Simulation summary

| Formula | Space group | Method | Result | experiment |
|---|---|---|---|---|
| Ce3Pd3Bi4 intermetallic | I-43d | HSE06 | calculated bandgap 0.00 eV | - |
| B11 ZrAg | P4/nmm | OFR2 | formation energy -0.15 eV atom⁻¹ | - |
| KEuSiS4 | P2_1 | optB86b-vdW | V/N 24.7 Å3/atom | volume 24.64 Å³/atom (170 K, diffraction) |
| thallium vanadium sulfide | I-43m | HSE06+D3 | calculated bandgap 2.73 eV | band gap 1.76 eV (cubic, photoconductivity) |